1. alpha′-Ag3In in Pm-3m, (111) surface, 4.9 Å film: PBE+D3(BJ) work function φ 4.20 eV
2. wurtzite CuCl in P63mc: rVV10 calculated bandgap 0.52 eV [measured: CuCl (F-43m): band gap 3.4 eV (direct)]
3. Ti3MoN2 in #44: SevenNet-l3i5 (machine-learned potential) cell volume per atom 12.4 A^3/atom
4. Heusler TiFe2Sn: DFT (LDA) unit cell dimension a 5.903 angstrom, ρ_calc 8.987 g cm⁻³, mean nearest-neighbor separation 2.556 angstrom, mean nearest-neighbour (NN) distance of tin for a coordination number of 8 2.556 angstrom [measured: a = 6.062 Å (polycrystal, 95.68% dense, 295 K, powder X-ray diffraction)]
5. Na in #166: WC cell volume per atom 36.5 A^3/atom [measured: Na (Im-3m): volume 37.98 Å³/atom (78 K, diffraction)]
6. Fe3Si in Fm-3m: DFT (LDA) net magnetization 1.15 μB per atom [measured: saturation moment per atom 1.15 μB (D0_3, polycrystal, 300 K, MPMS magnetometry)]
7. CrB-type VB in #63, (001) surface, 5.9 Å slab: DFT-PBE electronic density of states near the Fermi level (within about 0.2 eV) 0.509 states/eV per atom
8. LiI, (001) film, about 15 Å thick: HSE06@PBE calculated minimum direct band gap 5.240 eV
9. TiNbSi4 in F222: DFT-PBE cell volume per atom 14.5 A^3/atom
10. Cs2PdC2 in P-3m1, (11-20) surface, 5.8 Å film: DFT-PBE calculated bandgap 0.81 eV
11. NbWS2Te2 in #156: DFT-r2SCAN (remark: doubtful) electronic density of states near the Fermi level (within about 0.4 eV) 0.430 states/eV per atom
12. ordered Hf0.5Ti0.5S2 in #15, 2D sheet, 1-layer-thick film: r2SCAN+D3(BJ) hole effective mass (harmonic mean over directions) 0.218 m0
13. CoNi2Al3 in #65: DFT-PBE cell volume per atom 12.0 A^3/atom
14. TaMoN2 in #194, V_Ta×, 32-atom supercell, elemental reference states: DFT-r2SCAN E_f 3.42 eV
15. Pb3MgSe2Te2 in #166: DFT-PBEsol unit cell dimension a 4.317 angstrom, c lattice constant 42.79 angstrom
16. clinopyroxene MgGeO3, (001) surface, 7.6 Å slab: DFT-PBEsol mean nearest-neighbor separation 1.788 angstrom, film thickness (nucleus to nucleus) 6.409 angstrom, smallest interatomic separation 1.683 angstrom
17. MoN in #194, (11-20) surface, 5.6 Å slab: PET-OMat-S (machine-learned potential) E_surf 1.92 J/m^2
18. Ca3PbF8 in #221, O_F, sublattice concentration 1/16: SevenNet-0 (machine-learned potential) substitutional energy 3.43 eV
19. Cs2NbF6 in #164, Cs_i×, simulation box of 27 atoms: LAK (remark: doubtful) electronic density of states near the Fermi level (within about 0.4 eV) 0.513 states/eV per atom
20. WTiO4 in #119, (100) surface, 3.9 Å slab: DFT-PBEsol electronic density of states near the Fermi level (within about 0.2 eV) 0.479 states/eV per atom
21. Si3CGe2 in #44, (100) surface, 7.3 Å slab: DFT-PBE mean nearest-neighbor separation 2.041 angstrom, film thickness (nucleus to nucleus) 6.197 angstrom, smallest interatomic separation 1.804 angstrom
22. CsTlClI in #99: DFT-PBEsol effective mass of electrons 0.35 m0
23. GeSiC in #12, Ga_Si, with 12.5% gallium: GFN1-xTB (tight binding) electronic density of states near the Fermi level (within about 0.4 eV) 0.126 states/eV per atom
24. HfTi2N3 in I4/mmm, (110) surface, 4.3 Å film: WC work function φ 2.10 eV